| compound | symmetry | system | method | remark | calculated smallest direct gap [eV] | measured |
|---|---|---|---|---|---|---|
| GaBP<sub>2</sub> | No. 160 | biaxial ε<sub>∥</sub> = +3%, (0001) plane | evGW@r²SCAN | - | 1.953 | - |
| In<sub>2</sub>Ga<sub>4</sub>PAs<sub>5</sub> | No. 25 | uniaxially strained by -2.4% along [001] | DFT (LDA) | - | 0.208 | - |
| kesterite Cu<sub>2</sub>ZnSnS<sub>4</sub> | - | biaxial ε<sub>∥</sub> = -2.4%, (001) plane | revPBE0 | - | 2.039 | - |
| 3R-InSe | - | under 2 GPa | revM06 | - | 2.517 | InSe (rhombohedral, R3m) at ambient pressure: smallest direct gap 1.35 eV |
| GaAl<sub>2</sub>B<sub>2</sub>As<sub>5</sub> | No. 160 | - | hybrid DFT (HSE06) | - | 0.996 | - |
| InS | No. 58 | biaxial ε<sub>∥</sub> = -2.4%, (100) plane | DFT (LDA) | doubtful: the result may owe much to the strain of another method's geometry | 1.756 | unstrained InS (Pnnm): smallest direct gap 2.44 eV (single crystal, 300 K, optical measurements) |
| ordered Ga<sub>0.25</sub>Al<sub>0.75</sub>N | No. 156 | - | mBJ | - | 4.408 | Ga0.25Al0.75N (alloy, wurtzite, P63mc): band gap 5.25 eV (film, 300 K, deep-UV photoluminescence) |
| ordered Sn<sub>0.4</sub>Ge<sub>0.6</sub>S<sub>0.4</sub>Se<sub>0.6</sub> | No. 160 | uniaxially strained by -1.5% along [0001] | HSEsol | - | 0.401 | - |